Simulation summary

| crystal | symmetry | system | experiment | functional | remark | result |
|---|---|---|---|---|---|---|
| ZrMoN2 | R-3m | [11-20], [0001] shear strain component = +3.6% | - | PBE | - | computed E_gap 0.0 eV |
| Cu3TaAs2I2 | Cc | - | - | PBE | doubtful: it includes the strain energy of another functional's geometry | energy difference ΔE with respect to the Cmm2 ordered configuration 3.000 meV per atom |
| CdAgCu | Imma | (010) plane strained biaxially by +2% | - | AM05 | - | electronic density of states near the Fermi level (within about 0.2 eV) 0.345 states/eV per atom |
| Mg2TiGeO6 | R3 | - | - | PBE | - | computed smallest valence-to-conduction band gap at the same k-point 3.369 eV |
| Mg3PbF8 | Pm-3m | - | - | PBE | - | lowest ω_opt(Γ) (< 0 if imaginary) -197.9 cm^-1; one-third of the trace of the high-frequency dielectric tensor 2.501; polarization-averaged long-wavelength refractive index 1.581; birefringence Δn (n_e − n_o) 0.000 |
| MnBi2P2I2 | R-3m | - | - | rev-vdW-DF2 | - | atomic volume 28 Å³/atom |
| ordered SnSe0.5Te0.5 | Pmn2_1 | - | - | rev-vdW-DF2 | doubtful: the gap is so narrow that the bands may be inverted | orientationally averaged effective hole mass (harmonic average) 0.201 m0 |
| ordered Hf1.5Zr0.5N | Amm2 | +2.4% axial strain along [001] at fixed cross-section | - | PBEsol | - | ⟨d_NN⟩ 2.231 Å; shortest bond length from Hf to its first coordination sphere 2.216 Å; first-shell Hf bond distance (max.) 2.267 Å |
| Hg4SSeTe2 | Amm2 | - | - | PET-MAD-S 1.6+D3(BJ) (machine-learned potential) | - | atomic volume 31 Å³/atom |
| Ti3Ta3Al2C4 | P-3m1 | +3% shear strain between [1-100] and [0001] | - | PBEsol | - | ⟨d_NN⟩ 2.224 Å; shortest bond length from Ta to its first coordination sphere 2.128 Å; first-shell Ta bond distance (max.) 2.228 Å |
| Li4SiGeO6 | Cm | - | - | vdW-DF2 | - | conduction-band effective mass 0.64 m0 |
| VTa2NbO8 | Cmmm | (010) plane strained biaxially by -3%, remaining dimensions unchanged | - | PBEsol | - | net magnetization 0.2 μ_B/atom |
| HgZn5Se2Te4 | P3m1 | - | - | PET-OMat-S (machine-learned potential) | - | lowest ω_opt(Γ) (< 0 if imaginary) 20.54 cm^-1 |
| alpha-trisilicon tetranitride | - | (11-20) plane strained biaxially by +0.5% | unstrained Si3N4 (P31c): volume 10.49 Å³/atom (diffraction) | GFN1-xTB (tight binding) | - | atomic volume 11 Å³/atom |
| WNbCo6 | P-6m2 | - | - | PBE | - | D_calc 11.15 g/cm3; ⟨d_NN⟩ 2.489 Å; cell parameter a 5.130 Å; c 4.119 Å; average distance from the Nb site to its 12 nearest neighbors 2.572 Å |
| Mo4S4SeTe3 | P3m1 | - | - | PBE0 | - | computed E_gap 1.1 eV |
| ZrSiC2 | P63mc | -2% biaxial strain in the (10-10) plane | - | PBE | doubtful: the k-points may have missed a band edge, or a crossing of bands | computed smallest valence-to-conduction band gap at the same k-point 0.768 eV |
| cubic strontium ferrate(IV) | - | - | density 5.488 g/cm³ (perovskite, from unit-cell volume), a = 3.87 Å (perovskite) | PBEsol | - | D_calc 5.816 g/cm3; ⟨d_NN⟩ 2.055 Å; cell parameter a 3.795 Å; average distance from the Sr site to its 12 nearest neighbors 2.684 Å |
| PdSiC | F-43m | at the lattice parameters of NiSiC | - | PBEsol | - | electronic density of states near the Fermi level (within about 0.2 eV) 0.327 states/eV per atom; average band velocity magnitude at E_F 5.311 10⁵ m/s |
| Na2V3SeO8 | R-3m | - | - | PBE+U | - | atomic volume 12 Å³/atom |
| In3Al2As3Sb2 | R3m | - | - | HSE06 | - | computed E_gap 0.0 eV |
| CrMoN2 | P-3m1 | -1% biaxial strain in the (0001) plane | - | PW91 | - | electronic density of states near the Fermi level (within about 0.2 eV) 0.631 states/eV per atom; average band velocity magnitude at E_F 4.681 10⁵ m/s |
| LuScTa2O8 | P2 | - | - | PBE | - | conduction-band effective mass 1.72 m0 |
| HfPb | Pm-3m | - | - | PBE | - | atomic volume 24 Å³/atom |